In experiments on K2Pb3(CO3)3F2 (P63/mmc), the optical gap is 4.32 eV (powder, UV-vis diffuse reflectance). r2SCAN+SOC gives K2Pb3(CO3)3F2 (space group P63/mmc) a bandgap (r2SCAN, SOC included) of 3.57 eV.
r2SCAN+SOC gives C2H9NO6P2 (space group P-1) a bandgap (r2SCAN, SOC included) of 6.45 eV.
r2SCAN+SOC predicts that ScTl3Sb2S6 (space group C2/m) has a bandgap (r2SCAN, SOC included) of 0.80 eV.
r2SCAN+SOC gives C15H15O2RuS (space group P-1) a bandgap (r2SCAN, SOC included) of 2.43 eV.
r2SCAN+SOC gives SnAl2Na2S6 (space group C2/m) a bandgap (r2SCAN, SOC included) of 2.13 eV.
r2SCAN+SOC predicts that BiY2Li3Se6 (space group C2/m) has a bandgap (r2SCAN, SOC included) of 2.09 eV.
r2SCAN+SOC predicts that rubidium tetrathiotungstate (space group Pnma) has a bandgap (r2SCAN, SOC included) of 2.19 eV.
r2SCAN+SOC gives Mg2Te3O8 (space group C2/c) a bandgap (r2SCAN, SOC included) of 3.91 eV.
As measured, SnBiSbO6 (cubic pyrochlore, Fd-3m) has a band gap of 2.83 eV (powder, UV-vis diffuse reflectance). r2SCAN+SOC predicts that SnBiSbO6 (space group P312) has a bandgap (r2SCAN, SOC included) of 2.39 eV.
r2SCAN+SOC gives Li3InAs2 (space group Ibam) a bandgap (r2SCAN, SOC included) of 0.57 eV.
r2SCAN+SOC predicts that HgMg2S3 (space group Fdd2) has a bandgap (r2SCAN, SOC included) of 2.19 eV.
r2SCAN+SOC gives YPtF7 (space group P21/c) a bandgap (r2SCAN, SOC included) of 2.77 eV.
r2SCAN+SOC predicts that C7H5O2I (space group P2_1) has a bandgap (r2SCAN, SOC included) of 2.36 eV.
r2SCAN+SOC gives Bi2SbS4Cl (space group C2/m) a bandgap (r2SCAN, SOC included) of 0.00 eV.
r2SCAN+SOC gives GaLiRb2Cl6 (space group P-3m1) a bandgap (r2SCAN, SOC included) of 3.86 eV.
r2SCAN+SOC gives C2H8Li2N10O3 (space group P-1) a bandgap (r2SCAN, SOC included) of 4.14 eV.
r2SCAN+SOC gives Ca2BaSbP (space group P4mm) a bandgap (r2SCAN, SOC included) of 1.81 eV.
r2SCAN+SOC predicts that magnesium indium telluride (space group I-4) has a bandgap (r2SCAN, SOC included) of 1.46 eV.
r2SCAN+SOC predicts that H2SO5 (space group Pbca) has a bandgap (r2SCAN, SOC included) of 5.51 eV.
r2SCAN+SOC predicts that YSbSe3 (space group R-3) has a bandgap (r2SCAN, SOC included) of 1.13 eV.
r2SCAN+SOC gives ZrPb3Na2S6 (space group C2/m) a bandgap (r2SCAN, SOC included) of 1.36 eV.
r2SCAN+SOC predicts that PtSe (space group P4_2/m) has a bandgap (r2SCAN, SOC included) of 0.28 eV.
r2SCAN+SOC gives Y5LiS8 (space group I-4) a bandgap (r2SCAN, SOC included) of 2.36 eV.
r2SCAN+SOC predicts that SnPb4F10 (space group R-3m) has a bandgap (r2SCAN, SOC included) of 3.43 eV.